First-principles data

crystal & space group & system & theory & result & measured \\
\hline
hexagonal Li$_{2}$MgSi & P6$_{3}$mc & - & LDA & net moment 0.00 μB/atom & - \\
rhombohedral CaMgTi$_{2}$O$_{6}$ & R$\bar{3}$ & - & r2SCAN & density 3.82 g/cm³; energy above competing phases 36 meV/atom; cohesive energy 6.33 eV/atom & - \\
monoclinic CaLu$_{2}$Se$_{4}$ & P2/m & - & r2SCAN+rVV10 & energy of formation -2.15 eV/atom & - \\
orthorhombic K$_{2}$LiBAs$_{2}$ & Cccm & - & r2SCAN+rVV10 & net moment 0.00 μB/atom & - \\
orthorhombic AlSnO(BO$_{3}$) & Pnma & - & evGW0 & calculated band gap 4.62 eV & band gap 3.73 eV (powder, UV/Vis diffuse reflectance) \\
rhombohedral Y$_{2}$CI$_{2}$ & R$\bar{3}$m & - & rev-vdW-DF2 & net moment 0.00 μB/atom & - \\
rhombohedral TlSbTe$_{2}$ & R$\bar{3}$m & - & HSE06+D3 & calculated band gap 0.19 eV & - \\
Tl4SnTe3 & I4/mcm & - & r2SCAN+rVV10 & density 8.58 g/cm³; energy above competing phases -2 meV/atom; cohesive energy 2.86 eV/atom & density 8.6 g/cm³ (tetragonal, directly measured) \\
NaAuF4 & I4/mcm & - & DD-r2SCANH with spin-orbit coupling & excess of the least direct gap over the band gap by DD-r2SCANH 0.00 eV & - \\
orthorhombic Li$_{5}$N$_{2}$H & Imm2 & - & r2SCAN & quadrupole resonance frequency of ⁷Li 0.296 MHz; quadrupole coupling of ⁷Li 0.591 MHz & - \\
hexagonal YbCuSn & P6$_{3}$mc & - & r2SCAN & largest atomic moment 0.35 μB; magnetisation 0.00 T; size of the spin polarisation at Fermi level 0.0 %; lead of parallel spins over the best other order -7 meV per magnetic atom & - \\
cubic Zr$_{3}$Ni$_{3}$Sb$_{4}$ & I$\bar{4}$3d & element: Sb & r2SCAN, harmonic & root-mean-square displacement of Sb along one axis at 298 K by r2SCAN 0.069 Å & - \\
monoclinic K$_{2}$S$_{2}$O$_{5}$ & P2$_{1}$/m & - & r2SCAN+rVV10 & volume 16.9 Å³/atom & volume 17.50 Å³/atom (diffraction) \\
Be2AlF7 & P21 & - & r2SCAN+rVV10 & density 2.54 g/cm³; energy above competing phases 25 meV/atom; cohesive energy 5.43 eV/atom & - \\
tetragonal Cu$_{2}$ZrSI$_{4}$ & I4/m & - & r2SCAN & electronic permittivity 8.68 & - \\
MgBe2N2 & P-3m1 & - & PBEsol & rise of pressure for each kelvin at fixed volume and 300 K by PBEsol 4.58 MPa/K & - \\